Calculated properties

| Crystal | Symmetry | System | experiment | Method | Remark | Result |
|---|---|---|---|---|---|---|
| wurtzite AlP | - | - | AlP (F-43m): Debye temperature 687 K (300 K); AlP (zincblende, F-43m): Vickers hardness 9.4 GPa | GFN1-xTB (tight binding) | - | elastic constant C44 30.41 GPa; ν_VRH 0.271; Vickers hardness (empirical model) 5.563 GPa; longitudinal sound velocity vl (polycrystalline) 7.236 km s⁻¹; S-wave velocity of the polycrystalline material 4.058 km s⁻¹; ΘD (elastic) 483.5 K |
| orthorhombic HfZrW2Mo2 | Imm2 | - | - | vdW-DF-C09 | - | formation energy per atom -0.13 eV/atom |
| Mg2Zn3O5 | Imm2 | - | - | DFT-PBEsol | - | directional harmonic mean hole mass ⟨1/mh*⟩⁻¹ 1.186 m₀ |
| monoclinic Na3V3CrO8 | C2/m | - | - | PBE+U | - | formation energy per atom -2.35 eV/atom |
| orthorhombic KYOS | Pmm2 | - | - | DFT-PBEsol | - | min. optical phonon freq. at Γ (imag. as negative) 58.54 cm⁻¹; average high-frequency dielectric constant 3.543; static refractive index n(0) averaged over directions 1.882 |
| rhombohedral Ru4Ge3C | R3 | - | - | PET-MAD-S 1.6+D3(BJ) (machine-learned potential) | - | bulk modulus K 190 GPa |
| SiO2 | C2/c | +3% uniaxial strain along [001], other dimensions held | - | non-SCC DFTB (tight binding) | - | E_strain 2.495 meV per atom; σ_uniaxial (tensile > 0) 2.020 GPa |
| AgAsS2 | R-3 | +1% biaxial strain in the (0001) plane | unstrained AgAsS2 (R-3): volume 21.44 Å³/atom (diffraction) | PET-MAD-S 1.6 (machine-learned potential) | - | V/N 22.3 Å³/atom |
| orthorhombic Hg5S2Se2Te | Imm2 | +1.5% shear strain between [010] and [100] | - | DFT-PBEsol | - | avg. NN distance rNN 2.629 angstrom; shortest center-to-vertex distance in the Hg coordination polyhedron 2.570 angstrom; longest Hg–X distance (X = first-shell neighbor) 2.787 angstrom |
| monoclinic Hf4PdCd | C2/m | -1% uniaxial strain along [010] | - | SevenNet-l3i5 (machine-learned potential) | - | V/N 20.7 Å³/atom |
| monoclinic VPtNi | C2/c | - | - | DFT-PBEsol | - | V/N 12.7 Å³/atom |
| MoSn2S6 | C2/m | -3.6% biaxial strain in the (001) plane | - | rev-vdW-DF2 | - | near-Fermi-level density of states (DOS, window half-width ≈ 0.2 eV) 0.415 states/eV per atom; spin polarisation near the Fermi level 31.27 %; maximum local spin moment 0.482 Bohr magnetons; E_strain 19.08 meV per atom; mean biaxial stress (tension positive) -4.207 GPa |
| Zn3S2Se | P3m1 | -1.2% biaxial strain in the (11-20) plane | - | PBE+D3(BJ) | - | electron band mass 0.15 m₀ |
| Hf2TiN3 | Immm | +3% biaxial strain in the (010) plane, other dimensions held | - | DFT-PBEsol | - | avg. NN distance rNN 2.207 angstrom; shortest center-to-vertex distance in the Ti coordination polyhedron 2.206 angstrom; longest Ti–X distance (X = first-shell neighbor) 2.282 angstrom |
| orthorhombic AlNbO4 | Imm2 | - | - | DFT-PBE | - | V/N 17.0 Å³/atom |
| cubic AuSb2 | Fm-3m | - | a = 6.656 Å (diffraction); AuSb2 (pyrite type, Pa-3): density 9.89 g/cm³ (X-ray density) | DFT-PBEsol | - | D_calc 9.414 g cm⁻³; avg. NN distance rNN 2.933 angstrom; lattice parameter a 6.774 angstrom; average distance from the Sb site to its 4 nearest neighbors 2.933 angstrom |
| MgReSbBi | I4/mmm | - | - | DFT-PBEsol | - | V/N 22.2 Å³/atom |
| orthorhombic ZrTiCu2 | Pmma | - | - | EAM (force field) | doubtful: it relaxed to a cell whose proportions differ from the given one's by over 8%; without LO-TO splitting | highest-frequency Γ mode without LO–TO splitting 273 cm⁻¹ |
| rhombohedral SnCdSTe | R3m | on the lattice of PbCdSTe | - | DFT-PBE | - | average distance from the Sn site to its 6 nearest neighbors 3.106 angstrom |
| β-pyrochlore RbOs2O6 | - | +3% uniaxial strain along [001], other dimensions held | - | DFT-PBEsol | - | avg. NN distance rNN 2.059 angstrom; shortest center-to-vertex distance in the Os coordination polyhedron 1.911 angstrom; longest Os–X distance (X = first-shell neighbor) 1.932 angstrom |
| orthorhombic Na3LiZn2S4 | Imm2 | - | - | DFT (LDA) | - | calculated band gap 1.36 eV |
| CoPt2NiSi4 | Pm | +1% uniaxial strain along [001] | - | DFT-PBEsol | - | near-Fermi-level density of states (DOS, window half-width ≈ 0.2 eV) 0.259 states/eV per atom; E_strain 0.851 meV per atom; σ_uniaxial (tensile > 0) 2.078 GPa |
| orthorhombic Cd3Cu4O7 | Imm2 | - | - | DFT-r2SCAN | - | formation energy per atom -0.87 eV/atom |
| tetragonal ReMoO6 | P4mm | - | - | DFT-PBEsol | - | D_calc 5.815 g cm⁻³; avg. NN distance rNN 1.843 angstrom; lattice parameter a 5.333 angstrom; c-axis length 3.797 angstrom; average distance from the Re site to its 5 nearest neighbors 1.864 angstrom |
| cubic Cr4CdSb3O12 | Im-3 | - | - | PBE+U | - | V/N 11.7 Å³/atom |
| tetragonal TiCoCuAl | P4mm | +1.6% biaxial strain in the (001) plane | - | WC | - | near-Fermi-level density of states (DOS, window half-width ≈ 0.2 eV) 0.757 states/eV per atom; mean Fermi speed 2.878 10⁵ m/s |
| beta-HGaO2 | - | - | HGaO2 (Pnma): volume 8.22 Å³/atom (293 K, diffraction) | DFT (LDA) | - | V/N 7.6 Å³/atom |
| SnSi3Ge4 | P-43m | - | - | DFT (LDA) | - | V/N 22.4 Å³/atom |
| AgCu3Ni2Sn2 | Amm2 | - | - | DFT-PBEsol | doubtful: it includes the strain energy of another functional's geometry | formation energy per atom -0.03 eV/atom |
| trigonal TiMo2N3 | P-3m1 | +2.25% shear strain between [0001] and [11-20] | - | DFT-PBE | - | avg. NN distance rNN 2.135 angstrom; shortest center-to-vertex distance in the Mo coordination polyhedron 2.156 angstrom; longest Mo–X distance (X = first-shell neighbor) 2.209 angstrom |
| PbO | - | atomically thin sheet, +2% uniaxial strain along a shortest lattice vector | - | DFT-PBEsol | - | E_strain 1.691 meV per atom; σ2D (uniaxial, tensile positive) 0.888 N/m |
| Au4InAg | R3 | +1% biaxial strain in the (0001) plane | - | DFT-PBEsol | - | strain component in the direction normal to (0001) -1.145 % |